perovskite rubidium manganese fluoride, +2% biaxial strain in the (001) plane; DFT (PBEsol) (remark: doubtful); hole mass (harmonic mean over directions) 2.854 m_e
ScBN₂ (P6̄m2), on the lattice of AlBN2; r2SCAN+rVV10 (remark: doubtful); density of states within about 0.2 eV of the Fermi level 0.089 states/eV per atom
InTe (indium monotelluride), free-standing 2D crystal, on the lattice of InSe; DFT (PBE); lowest optical phonon at the zone centre (negative if imaginary) 29.59 cm⁻¹
CsCl-type MnNi, -4.5% uniaxial strain along [111], other dimensions held; DFT (LDA); density of states within about 0.2 eV of the Fermi level 0.775 states/eV per atom; mean Fermi velocity 3.519 10⁵ m/s; spin polarisation near the Fermi level -55.62 %; largest spin moment on one atom 3.491 μB; uniaxial stress, positive in tension -19.77 GPa
ordered Hf₀.₅Ti₀.₅F₄ (P2); DFT (r2SCAN) (remark: doubtful: it includes the strain energy of another functional's geometry); formation energy -3.77 eV per atom
Ni₃PtSi₄ (Pm), -0.5% biaxial strain in the (001) plane; DFT (LDA); density of states within about 0.2 eV of the Fermi level 0.294 states/eV per atom
Au2In3Sb (R3m); DFT (PBE); volume 25.5 Å³ per atom
RhSi (rhodium silicide) (P2₁/c), -1.2% uniaxial strain along [001]; DFT (PBE); volume 13.5 Å³ per atom; vs experimental value: unstrained RhSi (P21/c): volume = 13.04 Å³/atom (diffraction)
Ga₆PN₅ (P31m); DFT (PBEsol); formation energy -0.45 eV per atom
PbHgRu₄ (P6̄m2); SCAN; density of states within about 0.2 eV of the Fermi level 0.863 states/eV per atom; spin polarisation near the Fermi level -16.27 %; largest spin moment on one atom 1.505 μB
NiAs-type PtSb, -1% biaxial strain in the (0001) plane; DFT (r2SCAN); lattice constant a 4.134 Å; lattice constant c 5.588 Å; density 12.72 g/cm³; mean distance to the nearest neighbour 2.765 Å; shortest distance from Sb to its first shell of neighbours 2.765 Å; longest distance from Sb to its first shell of neighbours 2.765 Å; vs experimental value: unstrained PtSb (NiAs type, P63/mmc): a = 4.13, c = 5.472 Å
CaFBr (P4/nmm), on the lattice of CaFCl; DFT (PBEsol); mean distance to the nearest neighbour 2.521 Å; mean distance from the Br site to its 13 nearest neighbours 3.122 Å
RuAsN (Pmn2₁); PET-OMat-S (machine-learned potential); lowest optical phonon at the zone centre (negative if imaginary) 148.9 cm⁻¹
Si₂CGe (P3m1); BLYP (remark: doubtful: it includes the strain energy of another functional's geometry); formation energy 0.40 eV per atom
LiCAF (LiCAF), +1.5% biaxial strain in the (0001) plane; DFT (PBEsol); strain normal to the (0001) plane -1.471 %
Si₂CO₂ (I4̄m2); r2SCANh; calculated band gap 3.98 eV